DFT results

- alpha-Bi2O2(SeO3) (Aem2, orthorhombic): r2SCAN0 electronic part of the relative permittivity (εel) 4.16
- Cu3CdTi4O12 (Im-3, cubic): BLYP electronic part of the relative permittivity (εel) 10.8
- hexagonal perovskite Ba3MgSb2O9: r2SCAN+D3 electronic part of the relative permittivity (εel) 3.70
- cubic Sc2O3 (Ia-3, cubic): revPBE electronic part of the relative permittivity (εel) 4.57 [experimental value: electronic permittivity = 4 (square of refractive index)]
- hexagonal LiIO3: r2SCAN+D3 electronic part of the relative permittivity (εel) 3.55 [experimental value: electronic permittivity = 3.61 (in the basal plane, measured optical dielectric tensor)]
- aragonite CaCO3 (Pnma, orthorhombic): RPBE electronic part of the relative permittivity (εel) 2.77 [experimental value: CaCO3 (R-3c): electronic permittivity = 2.63 (in the basal plane, infrared reflectance)]
- Bi4Ge3O12 (I-43d): BLYP electronic part of the relative permittivity (εel) 4.41 [experimental value: electronic permittivity = 4.33 (at room temperature, by infrared reflectivity, on a single crystal)]
- BiNbO4 (Pnna): r2SCAN0 electronic part of the relative permittivity (εel) 4.90